1. Fe2RhPtB4 in Pm: SCAN magnetic moment per atom 0.21 μB/atom
2. MoNb3S4Se4 in P3m1: r2SCAN meta-GGA magnetic moment per atom 0.00 μB/atom
3. H12CuSnN2O6 in P-1, triclinic, ε_biax = -1.5% in the (100) plane: HSE06 hybrid DFT magnetic moment per atom 0.05 μB/atom
4. ordered CrI0.5Br2.5, sheet, biaxially strained in plane by -2%: r2SCAN+rVV10 magnetic moment per atom 0.75 μB/atom
5. Mn7Rh2AgO12 in C2: r2SCAN meta-GGA magnetic moment per atom 1.45 μB/atom
6. FeCoPt2 in F-43m, cubic: DFT (PBEsol) magnetic moment per atom 1.36 μB/atom
7. YBaCuFeO5 in P4mm: DFT-LDA magnetic moment per atom 0.50 μB/atom
8. Ni3Fe in Pmmn, orthorhombic, +3% [100]/[001] shear strain: PW91 magnetic moment per atom 1.13 μB/atom [expt.: unstrained Ni3Fe (Pm-3m): saturation moment per atom 1.183 μB (magnetic induction)]
9. Ti2CrN3 in Immm, orthorhombic, +3% [100]/[010] shear strain: DFT (PBE) magnetic moment per atom 0.33 μB/atom
10. WVSeTe3 in P3m1, +1.2% biaxial strain in the (0001) plane: rev-vdW-DF2 magnetic moment per atom 0.15 μB/atom
11. P2V2O7 in P21/c: r2SCAN meta-GGA magnetic moment per atom 0.00 μB/atom
12. Y3CrC7 in Cmcm: DFT (PBE) magnetic moment per atom 0.00 μB/atom